Calculated properties

formula; space group; system; method; result; measured
Sm3Ni2Hg2; Pnma; -; DFT-PBE; "length of lattice vector a 19.78 Å; lattice parameter b 4.054 Å; c-axis lattice parameter 7.998 Å"; -
TiHfSi2; Cmmm; -; DFT-PBEsol; "length of lattice vector a 3.742 Å; lattice parameter b 4.396 Å; c-axis lattice parameter 7.581 Å; volumetric mass density 7.526 g/cm3; mean nearest-neighbour distance 2.630 Å; shortest center-to-vertex distance in the Si coordination polyhedron 2.595 Å"; -
trigonal kalsilite (AlKSiO4); -; (0001) biaxial strain, ε = -1%; DFT-PBEsol; "length of lattice vector a 5.106 Å; c-axis lattice parameter 8.832 Å; volumetric mass density 2.634 g/cm3; mean nearest-neighbour distance 1.827 Å; shortest center-to-vertex distance in the Al coordination polyhedron 1.742 Å; distance from Al to its farthest first-shell neighbor 1.749 Å"; "unstrained AlKSiO4 (P31c): a = 5.157, c = 8.706 Å (diffraction); unstrained AlKSiO4 (kalsilite, P63): density 2.6 g/cm³"
InNiCsF6; Imma; -; PBE+U; "length of lattice vector a 7.532 Å; lattice parameter b 7.842 Å; c-axis lattice parameter 10.77 Å"; -